{"compound": "Ga2Sc3Zn", "space_group": "P4/mmm", "method": "GGA-PBEsol", "single-crystal elastic constant C33 [GPa]": 109.7, "single-crystal elastic constant C44 [GPa]": 79.74, "Poisson's ratio νH in the Hill approximation": 0.270, "polycrystalline longitudinal sound velocity [km/s]": 5.314, "transverse elastic wave velocity in the polycrystal [km/s]": 2.983, "Debye characteristic temperature from elastic data [K]": 376.8}
{"compound": "Bi2KRbZn2", "space_group": "P-3m1", "method": "GGA-PBEsol", "bulk elastic modulus [GPa]": 24}
{"compound": "F6In2MnZn", "space_group": "Fm-3m", "system": "-2% biaxial strain in the (110) plane", "method": "r²SCAN", "remark": "without LO-TO splitting", "highest optical phonon frequency at Γ [cm-1]": 487}
{"compound": "AuHfSc2", "space_group": "P4/mmm", "method": "HISS", "density of states within about 0.2 eV of the Fermi energy [states/eV per atom]": 0.667, "⟨vF⟩ [10⁵ m/s]": 3.996}
{"compound": "LaPdZn2Si", "space_group": "I4mm", "method": "GGA-PBEsol", "bulk elastic modulus [GPa]": 100}
{"compound": "MoTa8W3", "space_group": "Immm", "method": "r²SCAN", "volume per atom [A^3/atom]": 17.2}
{"compound": "C4Si2VW", "space_group": "P3m1", "method": "GGA-PBEsol", "bulk elastic modulus [GPa]": 230}
{"compound": "MoPd3", "space_group": "R-3m", "system": "+4.5% shear strain between [1-100] and [11-20]", "method": "r²SCAN", "lowest zone-center optical phonon frequency (negative if imaginary) [cm-1]": 66.17}
{"compound": "BeGeN2", "space_group": "I-42d", "system": "+1.6% biaxial strain in the (100) plane, other dimensions held", "method": "DSH", "theoretical Eg [eV]": 4.90, "expt.": "unstrained BeGeN2 (Pmc21): band gap 4.9 eV (powder, diffuse reflectance)"}
{"compound": "Mg3Zn2Se2Te3", "space_group": "Imm2", "method": "HSE", "ΔEf [eV per atom]": -0.95}
{"compound": "BGa2P3", "space_group": "P3m1", "method": "GGA-PBEsol", "ΔEf [eV per atom]": -0.20}
{"compound": "SiSn", "space_group": "P3m1", "method": "r²SCANh", "theoretical Eg [eV]": 1.05}
{"compound": "Co2HfZnZr", "space_group": "Imm2", "method": "MACE-MPA-0 (machine-learned potential)", "ΔEf [eV per atom]": -0.36}
{"compound": "OTe3Zn4", "space_group": "P-43m", "system": "-1.5% biaxial strain in the (001) plane", "method": "AM05", "ΔE vs. the undeformed cell [meV/atom]": 1.911, "half-trace of the in-plane stress tensor (compression negative) [GPa]": -0.894}
{"compound": "BiInNb6", "space_group": "Pm-3", "method": "r²SCAN", "remark": "without LO-TO splitting", "highest optical phonon frequency at Γ [cm-1]": 197}
{"compound": "Al4InP5", "space_group": "I-4", "method": "evGW0@r²SCAN", "theoretical min. direct gap [eV]": 3.012}
{"compound": "CN2Nb3V", "space_group": "Immm", "method": "HSE", "density of states within about 0.2 eV of the Fermi energy [states/eV per atom]": 0.402}
{"compound": "Al3Ga3P4Sb2", "space_group": "Pmm2", "method": "PET-MAD-S 1.6 (machine-learned potential)", "modulus of rigidity (Hill average) [GPa]": 39.96, "Young's modulus (Voigt–Reuss–Hill average) [GPa]": 100.1, "Poisson's ratio νH in the Hill approximation": 0.252, "HV (empirical estimate) [GPa]": 6.034, "polycrystalline longitudinal sound velocity [km/s]": 5.519, "transverse elastic wave velocity in the polycrystal [km/s]": 3.177}
{"compound": "AsAuS2", "space_group": "Cm", "system": "on the lattice of AuPS2", "method": "HSE06+D3(BJ)", "theoretical min. direct gap [eV]": 1.049}
{"compound": "RhAuAg4", "space_group": "Pmmm", "method": "GGA-PBEsol", "magnetic moment per atom [Bohr magnetons per atom]": 0.07}
{"compound": "BiTe2Ti", "space_group": "P-6m2", "method": "HSE", "remark": "without LO-TO splitting", "highest optical phonon frequency at Γ [cm-1]": 310}
{"compound": "Ag2S2Sr", "space_group": "I41/amd", "system": "+1% uniaxial strain along [110]", "method": "M08-SO", "theoretical min. direct gap [eV]": 4.820}
{"compound": "GaInZr4", "space_group": "I422", "method": "PET-OMAD-S (machine-learned potential)", "volume per atom [A^3/atom]": 21.1}
{"compound": "Hg5MgS2Te4", "space_group": "P3m1", "method": "MACE-MPA-0 (machine-learned potential)", "volume per atom [A^3/atom]": 33.4}
{"compound": "As2GaIn4P3", "space_group": "R3m", "method": "r²SCAN", "ΔEf [eV per atom]": -0.37}
{"compound": "As4Be2GeSn", "space_group": "I-4", "method": "RS-DDH", "theoretical min. direct gap [eV]": 1.466}
{"compound": "F8Li5Lu", "space_group": "I-4m2", "method": "HSE", "remark": "without LO-TO splitting", "highest optical phonon frequency at Γ [cm-1]": 557}
{"compound": "Ca2F6Sr", "space_group": "P-31m", "system": "+0.8% biaxial strain in the (0001) plane", "method": "WC", "volume per atom [A^3/atom]": 16.7}
{"compound": "La2NSn", "space_group": "R-3m", "method": "WC", "density of states within about 0.2 eV of the Fermi energy [states/eV per atom]": 0.408, "⟨vF⟩ [10⁵ m/s]": 4.776}
{"compound": "Cl3FRb2V", "space_group": "Immm", "system": "+2.4% uniaxial strain along [001], other dimensions held", "method": "DFT-LDA", "remark": "not the ground state", "maximum local spin moment [Bohr magnetons]": 3.057}
{"compound": "Br3Cl2In5", "space_group": "C2/m", "method": "GGA-PBEsol", "ΔEf [eV per atom]": -0.71}
{"compound": "MnOZr3", "space_group": "Pm-3m", "system": "-1% uniaxial strain along [110]", "method": "r²SCAN", "volume per atom [A^3/atom]": 17.5}